| crystal | symmetry | system | theory | remark | result | experiment |
|---|---|---|---|---|---|---|
| reaction [CrO₂(OH)₂] + HF ⇌ [CrO₂F(OH)] + H₂O in aqueous solution | - | - | ωB97M-V/C-PCM//B3LYP-D4 with no outer waters | not checked against measurements, and ωB97M-V/SMD's mean absolute error on binding constants is 8.1 log units | common logarithm of the reaction equilibrium constant at 25 °C 0.8 | - |
| tBuNH2 adsorbed on bare TiN(100) | - | coverage 0.86 per nm², intact | r2SCAN+rVV10 | - | net Bader charge of the adsorbate 0.00 e; ΔΦ_ads -0.67 eV | - |
| am-Al₂O₃ with a surface F concentration of 7.2 at./nm² | - | Si atom (bonded to 4 F, and to O of the surface) of intact adsorbed SiF4, at a coverage of 0.90/nm² | PBEsol ΔSCF on r2SCAN+rVV10 geometries | its lab check passed, but had no case like this; one small patch, and a learned potential made the glass; the surface is metastable, as it has a lower form; at best metastable, as a reacted form is lower; a bond of the surface opens | EB(Si 2p3/2) (adsorbate-free surface E_vac = 0, calibrated to one experimental line) 110.75 eV | - |
| amorphous In₂O₃ | - | O atom (neighbours In at 2.21 Å (which has 6 O), In at 2.28 Å (6 O), In at 2.30 Å (5 O), In at 2.32 Å (4 O); 2.46 Å from the defect) at an O vacancy holding one H (charge 0; as H on metal; the missing O was bonded to 3 In; nearest metals In at 1.6 Å, In at 2.1 Å, In at 2.4 Å, In at 3.1 Å and In at 3.8 Å) | HSE06 on r2SCAN geometries | a learned potential made the glass; this form is never the stable one in HSE06 | s contribution to the local spin moment in the PAW sphere 0.005 electrons; atomic p spin population (PAW sphere) 0.056 electrons | - |
| Hf₂In₅ | #127 | - | r2SCAN | - | lattice parameter a 10.319 angstrom; length of lattice vector c 3.056 angstrom | a = 10.247, c = 3.057 Å (single crystal, single-crystal X-ray diffraction) |
| wz-AlN:Zn,Hf with 16.7% Zn and 16.7% Hf as percentages of all cation sites | - | (0001) film, +2% epitaxial strain, one Al₃₂Zn₈Hf₈N₄₈ SQS supercell | r2SCAN+rVV10 | - | volume per cation 23.05 Å3; ratio of lattice constants c/a 1.511; average internal parameter u 0.3959; mean in-plane stress (tensile positive) 6.4 GPa | - |
| (101) surface of α-cristobalite SiO₂ with a single-silanol density of 4.9 nm⁻² | - | C atom (in C3H9Al; bonded to 3 H and Al; C-Al 1.96 Å; one of 2 alike) of the adsorbed product of the step O-SiMe3* + Al2Me6 → O-Al2Me5* + SiMe4 (earlier: SiMe3(NMe2) binds at O-H and loses NMe2 as HNMe2), at a coverage of 0.61/nm² | HSE06 ΔSCF on r2SCAN+rVV10 geometries | not checked against measurements; the product may have lower forms | core-level C 1s binding-energy shift (relative to C bonded to 3 H and Al in gaseous Al2Me6) -0.21 eV | - |
| amorphous InGaZnO_x (In/Ga/Zn molar ratio 1/3/6) | - | Ga atom (bonded to 4 O; 3.97 Å from the defect) at interstitial H (charge +1; as a hydroxyl; nearest metals Zn at 2.5 Å, Zn at 2.5 Å, Zn at 2.5 Å, In at 2.6 Å and Zn at 3.1 Å) | r2SCAN | such values missed their lab check; a learned potential made the glass; the sign means little, as η is near 1 | C_Q (e²qQ/h) of ⁷¹Ga -16.5 MHz; quadrupole asymmetry parameter η 0.93 | - |
| amorphous gallium-zinc oxide (5:1 Ga:Zn) | - | Ga atom (bonded to 4 O; to 5 O without the defect; 3.45 Å from the defect) at an O vacancy holding one H (charge +1; as H on metal; the missing O was bonded to 2 Ga and 2 Zn; nearest metals Ga at 1.9 Å, Zn at 2.0 Å, Zn at 2.3 Å, Ga at 2.4 Å and Ga at 3.2 Å) | HSE06 on r2SCAN geometries | such values missed their lab check; a learned potential made the glass | C_Q (e²qQ/h) of ⁷¹Ga 17.6 MHz | - |
| lone Sr adatom on suspended monolayer graphene with a Stone-Wales defect | - | - | rev-vdW-DF2 on r2SCAN+rVV10 geometries | the same calculation in r2SCAN+rVV10 missed its lab check | binding energy at the most stable site, relative to the free atom (positive = bound) 1.98 eV; energy at the penetration transition state, referenced to the free atom 8.01 eV; energy relative to an adatom on the pristine sheet at its deepest site -1.05 eV; transition-state energy of through-layer migration, adatom on the pristine layer as reference 8.95 eV | - |
| attack of aqueous F⁻, accompanied by NH₄⁺, on SiGe (modeled by the Ge(SiH₃)(OH)₂-SiH₃ cluster) with rupture of the Ge–Si bond | - | associative mechanism, 3 additional explicit waters, preformed etchant complex at 1 mol/L | r2SCAN-D4/SMD//B3LYP-D4 | this method missed its lab check; the change with temperature is unreliable; ωB97M-V's barriers for Ge and SiGe are far above those from measured etch rates | log10 k (Eyring, per bond, k in s⁻¹, 80 °C, 1 M preassociated etchant) -7.3 | - |
| amorphous InGaZnO_x (In/Ga/Zn molar ratio 3/1/2) | - | O atom (bonded to 3 In and 1 Zn; 3.18 Å from the defect) at interstitial H (charge -1; as H on metal; nearest metals In at 1.8 Å, In at 2.0 Å, In at 2.8 Å, In at 3.0 Å and In at 3.4 Å) | HSE06 on r2SCAN geometries | such values missed their lab check; a learned potential made the glass; usually not the lowest form at this charge; includes a lasting rearrangement of the glass | C_Q (e²qQ/h) of ¹⁷O -3.69 MHz | - |